Computed values

PET-OMAD-S+D3(BJ) (machine-learned potential) predicts that copper monoiodide (C2/m, No. 12) has a volume of 26.3 Å³ per atom. As measured, CuI (F-43m) has a volume of 29.08 Å³/atom (diffraction).
r2SCAN meta-GGA predicts that zinc-blende InP (F-43m) has a volume of 25.8 Å³ per atom. In experiments on InP (F-43m), the volume is 25.27 Å³/atom (diffraction).